Within r²SCAN+rVV10, ScSeS [No. 2] is found to have a formation energy of -1.7 eV/atom.
A (001) slab of Pd12ZnBi3 intermetallic [No. 123] was studied in r²SCAN, where its surface energy equals 1.1 J/m2.
Within r²SCAN, the barium zirconium oxide Ba4Zr3O10 [No. 139] is found to have a formation energy of -3.5 eV/atom.
Within r²SCAN, the niobium arsenide NbAs [No. 187] is found to have a volume of 18 Å³/atom. Experiment gives NbAs (I41md) a volume of 17.39 Å³/atom (diffraction).
half-Heusler LiInSn [No. 216] was studied in r²SCAN, where its volume equals 25 Å³/atom. In the lab, it shows a volume of 24.80 Å³/atom (diffraction).
Within HSE, Ag2BeSnTe4 [I-42m] is found to have a calculated least direct gap of 0.31 eV.
Within the study of a defect (r²SCAN+rVV10, against HSE06's band edges), a C_{As} center in Ba2GeAs2 [No. 14] is found to have a defect's formation energy in mid-gap, under the growth that favours it of 3.10 eV.
Within r²SCAN+rVV10, the cadmium zinc iridium telluride Cd11Zn4IrTe16 [No. 121] is found to have a magnetic moment of 0.0 μB/atom.